Calculated properties

Crystal; Symmetry; System; Theory; Result; experimental value
chalcopyrite SnCdAs2; I-42d, no. 122; -; LDA; mean atomic volume 27 Å³/atom; -
TaHf5; P-62m, no. 189; -; PBEsol; theoretical energy band gap 0.0 eV; -
AgP2; P21/c, no. 14; +2% biaxial strain in the (100) plane; r²SCAN; mean atomic volume 19 Å³/atom; unstrained AgP2 (P21/c): volume 18.76 Å³/atom (diffraction)
Al4NP2Sb; P3m1, no. 156; -; HSE06; mean atomic volume 20 Å³/atom; -
ZnAu2SiTe4; I-4, no. 82; -; MS0; mean atomic volume 28 Å³/atom; -
Zn2SnSiAs3P; P1; -; BEEF-vdW; heat of formation -0.2 eV atom⁻¹; -
Ba3O2Se; P-3m1, no. 164; -; r²SCAN; mean atomic volume 26 Å³/atom; -
AlGa3SbAs3; Pmm2, no. 25; -; PET-OMAD-S (machine-learned potential); bulk modulus K 59 GPa; -
MnNaSb; P4/nmm, no. 129; -1.5% uniaxial strain along [100]; HLE17; magnetic moment 0.0 μB/atom; -
ZnLa2O2; I4/mmm, no. 139; -; SevenNet-l3i5 (machine-learned potential); "GH 9.82 GPa; isotropic Young's modulus in the Voigt–Reuss–Hill (VRH) scheme 27.28 GPa; elastic stiffness c11 68.64 GPa; elastic stiffness c12 51.06 GPa; elastic stiffness c13 30.18 GPa; elastic stiffness c33 39.15 GPa"; -
ZrNiO3; R-3, no. 148; +1.5% biaxial strain in the (10-10) plane; TASK; largest local magnetic moment (spin contribution) 1.710 μB; -
Ca2Sr4P3At3; C2/m, no. 12; -; PBEsol; bulk modulus K 32 GPa; -
InPtZr6; Pm-3, no. 200; -; HSE12; bulk modulus K 121 GPa; -
LaPt3Cu2; P6/mmm; -; MACE-MPA-0 (machine-learned potential); "elastic stiffness c44 50.80 GPa; Poisson's ratio (Voigt–Reuss–Hill average) 0.318; longitudinal sound velocity vl (polycrystalline) 4.165 km s⁻¹; transverse acoustic velocity vT in polycrystalline form 2.150 km s⁻¹; θD from elastic constants 275.1 K"; -
Hf2Ti2Ru; R-3m; -; r²SCAN; mean atomic volume 18 Å³/atom; -
Cs2Sb2STe3; P1; -; PET-MAD-S 1.6 (machine-learned potential); bulk modulus K 10 GPa; -